CuFe$_4$Nb$_2$Ti$_3$As$_5$ in I-4m2, no. 119 by HSE06 => calculated direct band gap 0.93 eV
AlMnBaF$_7$ in C2/c, no. 15 by r²SCAN+U => calculated direct band gap 5.06 eV
InN (indium mononitride) by HSE06 => calculated direct band gap 0.71 eV, volumetric mass density 6.93 g/cm³, E$_{hull}$ (compound itself excluded from the hull) 74 meV/atom; vs experiment: band gap = 0.7 eV (photoluminescence), density = 6810 kg/m³ (wurtzite, 300 K)
Ga$_2$Cd$_2$TlKRb$_4$Se$_8$ in P2$_1$, no. 4 by HSE06 => calculated direct band gap 3.12 eV, volumetric mass density 4.21 g/cm³, E$_{hull}$ (compound itself excluded from the hull) 11 meV/atom
Ba3Lu2Y2O9 in R3 by HSE06 => calculated direct band gap 5.16 eV
Mg$_2$SeS in R-3m, no. 166 by HSE06 => calculated direct band gap 3.71 eV, bandgap calculated with spin–orbit coupling (SOC) 2.75 eV
Ge$_3$O$_3$N$_2$ in Pbam, no. 55 by HSE06 => calculated direct band gap 3.78 eV
LaYB$_6$H$_{24}$ in Fm-3, no. 202 by HSE06 => calculated direct band gap 5.99 eV, bandgap calculated with spin–orbit coupling (SOC) 5.96 eV
AuCdCuSiTe$_4$ in P222, no. 16 by HSE06+D3 => calculated direct band gap 0.40 eV, volumetric mass density 6.29 g/cm³, E$_{hull}$ (compound itself excluded from the hull) 225 meV/atom
CaDyTiNbO4N2 in Pc by HSE06 (remark: 4f levels left out) => calculated direct band gap 2.64 eV
LaBiTc2O10 in P1 by HSE06 => calculated direct band gap 3.22 eV, bandgap calculated with spin–orbit coupling (SOC) 3.23 eV
Ti$_3$PbO$_7$ in Cm, no. 8 by HSE06 => calculated direct band gap 3.70 eV, bandgap calculated with spin–orbit coupling (SOC) 3.29 eV, volumetric mass density 6.04 g/cm³, E$_{hull}$ (compound itself excluded from the hull) 78 meV/atom; vs experiment: Ti3PbO7 (monoclinic, P21/m): density = 5.79 g/cm³
Sr$_2$CsI$_5$ in P2$_1$/c, no. 14 by HSE06 => calculated direct band gap 4.72 eV, bandgap calculated with spin–orbit coupling (SOC) 4.42 eV, volumetric mass density 4.51 g/cm³, E$_{hull}$ (compound itself excluded from the hull) 12 meV/atom
PbZnO2 in Cmcm by HSE06 => calculated direct band gap 3.50 eV, volumetric mass density 7.54 g/cm³, E$_{hull}$ (compound itself excluded from the hull) 74 meV/atom
Mo3B2S9 in P-62m by r²SCAN+rVV10 => calculated direct band gap 1.27 eV
Sn$_2$ZrO$_6$ in Pnnm, no. 58 by HSE06 => calculated direct band gap 3.61 eV